BiF3 [P63/mmc]
functional: DFT-PBEsol
remark: doubtful
conduction-band effective mass: 1.92 m₀

zircon-type ScVO4
functional: AK13
calculated E_g (direct): 3.161 eV
experiment: optical gap = 3.49 eV (77 K, lowest band of the luminescence excitation spectrum)

NiCu3Al [I4mm]
functional: vdW-DF-cx
calculated E_gap: 0.0 eV

W2Ru5Ni [Amm2]
functional: DFT-HSE06
volume: 13 Å^3/atom

Zr2VCo2Cu [P1]
functional: DFT-HSE06
calculated E_gap: 0.0 eV

CsIn3 [I-4m2], -1% strain applied along the [001] axis
functional: PET-OMAD-S (machine-learned potential)
volume: 34 Å^3/atom
experiment: unstrained CsIn3 (I-4m2): volume = 34.77 Å³/atom (diffraction)

Nb2WVS8 [Cmmm]
functional: r2SCAN+rVV10
net magnetic moment μ: 0.1 Bohr magnetons per atom

Sr2AsBr [R-3m]
functional: BEEF-vdW
C13: 14.76 GPa
C33: 39.09 GPa
C44: 15.24 GPa
ν_VRH: 0.236
v_L (polycrystal): 3.530 km/s
isotropic aggregate V_S: 2.074 km/s

ZnSnO2 [Pmmn]
functional: DFT-r2SCAN
calculated E_g (direct): 1.599 eV

Sr2MnZnO2SeS [P3m1]
functional: SOGGA
max. atomic spin moment m_s: 4.250 μ_B

AsRhF6 [R-3]
functional: DFT-HSE06
density: 4.307 g/cm³
mean nearest-neighbor separation: 1.987 Å
cell length a: 5.299 Å
cell length c: 13.88 Å
average As-site bond length (6 nearest neighbors): 2.027 Å

CuSi [P63/mmc]
functional: DFT (LDA)
mean Fermi velocity ⟨v_F⟩: 8.159 10⁵ m/s
energy per atom referenced to the Immm structure: 359.4 meV atom⁻¹

Ti4Co3IrSb4 [P-43m]
functional: evGW0@r2SCAN
photon energy at which the absorption coefficient reaches 10 μm⁻¹: 2.462 eV
reflectivity at 589 nm: 44.14 %
index of refraction n for 589 nm light: 4.958
imaginary refractive index (589 nm): 0.045
index of refraction n for 193 nm light: 2.053
imaginary refractive index (193 nm): 2.470

CoNi3PtGe [P3m1], on the lattice of CoNi3SiGe
functional: DFT-r2SCAN
net magnetic moment μ: 0.4 Bohr magnetons per atom

BaSiO3 [P212121], +2.4% isotropic strain within the (001) plane
functional: DFT-HSE06
calculated E_gap: 6.3 eV

HfCu4Cd [F-43m]
functional: r2SCAN-L
volume: 14 Å^3/atom

CoPd6Al [P4/mmm]
functional: PBEsol+DMFT
remark: not the ground state
largest lasting magnetic moment of any d shell in the paramagnetic regime: 1.839 μ_B
largest instantaneous d-shell magnetic moment: 1.963 μ_B

Ni2AgAl5 [P2]
functional: PBEsol+DMFT
largest lasting magnetic moment of any d shell in the paramagnetic regime: 0.037 μ_B
largest instantaneous d-shell magnetic moment: 0.963 μ_B
quasiparticle mass enhancement factor m*/m_b: 1.104

Ti5ZnSi2 [I4/mmm]
functional: PET-OMAD-S (machine-learned potential)
volume: 15 Å^3/atom

Hf3Nb2Pt [Cmmm], constrained to the Ta3Nb2Pt lattice
functional: SG4
calculated E_gap: 0.0 eV

AgSn5Sb4 [I4/mmm]
functional: DFT-r2SCAN
density: 7.056 g/cm³
mean nearest-neighbor separation: 2.993 Å
cell length a: 4.299 Å
cell length c: 30.27 Å
average Ag-site bond length (6 nearest neighbors): 2.989 Å

BaScLiTe3 [P21/m]
functional: DFT-r2SCAN
formation energy: -1.6 eV per atom

Sc4SbS2 [Cmcm]
functional: r2SCAN+SOC
density of states N(E) averaged over approximately E_F ± 0.4 eV: 0.547 states/eV per atom

RbLiCuAs [P21/m], +3% biaxial strain in the (001) plane, other dimensions held
functional: GW (G0W0 from HSE06)
calculated E_g (direct): 1.763 eV

C10H9BrClNO2 [P21], at 8 GPa
functional: HSE06+D3
distance from C to its farthest first-shell neighbor: 1.486 Å
relative volume variation: -22.18 %

LuSiO [R-3m], shear strain of +2.25% between the [11-20] and [1-100] directions
functional: r2SCAN-L
directional harmonic mean hole mass ⟨1/m_h*⟩⁻¹: 0.608 m₀

LiLuRhSb [F-43m]
functional: DFT-PBEsol
lowest optical phonon frequency at Γ (imaginary shown as negative): 146.0 cm⁻¹

ScTe [P63/mmc], -1% isotropic strain within the (0001) plane
functional: DFT-HSE06
calculated E_gap: 0.0 eV

ScInAlN3 [P3m1], -2.4% uniaxial strain along [0001]
functional: LAK
conduction-band effective mass: 0.33 m₀

Ni7Ge [P-6m2], +1.2% isotropic strain within the (0001) plane
functional: DFT-HSE06
density of states N(E) averaged over approximately E_F ± 0.2 eV: 0.277 states/eV per atom
spin polarisation in the vicinity of the Fermi level: -13.41 %
max. atomic spin moment m_s: 0.936 μ_B
E_strained − E_unstrained: -7.273 meV atom⁻¹
mean in-plane normal stress in the tension-positive convention: 2.622 GPa

Mg2GeO4 [I-42d], +1.5% isotropic strain within the (001) plane
functional: rigid-ion Morse (force field)
volume: 12 Å^3/atom
experiment: unstrained Mg2GeO4 (Fd-3m): volume = 10.01 Å³/atom (diffraction)

VPtSe2Te2, ultrathin sheet, constrained to the TaPtSe2Te2 lattice
functional: DFT-PBEsol
net magnetic moment μ: 0.1 Bohr magnetons per atom